Computed values

Hf2PbBaO6 (P4/mmm) (under 5 GPa) was studied in PBE (remark: doubtful), where its hole mass (harmonic mean over directions) equals 1.616 m_e.
Mo3B (Cmcm) was studied in MS2 (remark: doubtful: it includes the strain energy of another functional's geometry), where its formation energy equals -0.14 eV per atom.
W3Mo (P2/m) (-0.8% biaxial strain in the (100) plane) was studied in PBE, where its lattice constant a equals 2.778 Å, its lattice constant b equals 4.447 Å, its lattice constant c equals 5.222 Å, its density equals 16.92 g/cm³, its mean distance to the nearest neighbour equals 2.727 Å and its shortest distance from W to its first shell of neighbours equals 2.727 Å.
Within LDA, TiO2(B) is found to have a lattice constant a of 12.06 Å, a lattice constant b of 3.698 Å, a lattice constant c of 6.472 Å, a density of 3.842 g/cm³, a mean distance to the nearest neighbour of 1.836 Å and a β of the conventional cell of 107.0 °. When it is measured, a = 12.197, b = 3.754, c = 6.535 Å (on the paper's own axes) and the density is 3.73 g/cm³ (TiO2(B), monoclinic).
Within r2SCAN+D4, Mg2SbS2 (P6_3/mmc) is found to have a calculated band gap of 0.00 eV.
Within PBEsol, Ge3Si3N8 (P3) (+3% biaxial strain in the (11-20) plane, other dimensions held) (remark: doubtful) is found to have an energy relative to the unstrained cell of 28.46 meV/atom.
Within LDA, Zn2InAl3O8 (R-3m) is found to have a formation energy of -2.73 eV per atom.
Within r2SCAN, FeY2NaO6 (R-3) (uniaxial [0001] strain of +3%, laterally clamped) is found to have an electron effective mass of 2.03 electron masses.
Ga4PAs3 (Amm2) (in the In4PAs3 lattice) was studied in B3PW91 (remark: doubtful: the run may have ended in a false, metastable or unconverged electronic or spin state), where its calculated smallest direct gap equals 0.554 eV. When Ga4PAs3 (alloy, F-43m) is measured, the band gap is 1.72 eV (film, photoluminescence).
Within PBEsol, AlInPAs (Pmm2) (+1.8% shear deformation between [100] and [010]) is found to have a calculated band gap of 0.76 eV.
Within HSE06@PBE, AlGaYN3 (Cm) (+4.5% shear deformation between [001] and [100]) is found to have a calculated smallest direct gap of 3.734 eV.
A 2D sheet of BiSb5Te9 was studied in PBE0@PBE, where its calculated band gap equals 1.58 eV.
SrCaSn2O6 (P4/mmm) was studied in PW91, where its calculated band gap equals 1.70 eV.
Fe2RbF7 (Cmmm) was studied in PBE+U, where its largest spin moment on one atom equals 4.410 μB.
Co3TiHfGeSi3 (Pm) was studied in PBE, where its density of states within about 0.2 eV of the Fermi level equals 0.695 states/eV per atom.
Mg3PSb (P3m1) (at 4 GPa) was studied in RPBE, where its volume equals 22.4 Å³ per atom.
Within PBE, VRuO4 (Cmmm) is found to have a formation energy of -1.69 eV per atom.
Within PBEsol, WTa2HfC4 (R3m) (-1% (0001) biaxial strain) is found to have a volume of 10.9 Å³ per atom.
Within MACE-MPA-0 (machine-learned potential), Co8Mo2NbTa (P3m1) (-1% [1-100] uniaxial strain) is found to have an energy relative to the unstrained cell of 0.957 meV/atom and a uniaxial stress, positive in tension of -2.463 GPa.
Within LDA (VWN), hexagonal close-packed Al (initial structure: hcp) (remark: doubtful) is found to have a mean Fermi velocity of 14.82 10⁵ m/s.
Within PBE, perovskite ScGdO3 (-1% (001) biaxial strain) is found to have a magnetic moment of 1.40 μB per atom.
Ti2NiMgO6 (R3) (under 7.5 GPa) was studied in vdW-DF-C09, where its magnetic moment equals 0.20 μB per atom.
SbSI (Pnma) (+0.75% [001] uniaxial strain) was studied in LDA (remark: doubtful), where its hole mass (harmonic mean over directions) equals 0.571 m_e.
Bi4PO4Br (C2/m) was studied in PBE, where its formation energy equals -0.87 eV per atom.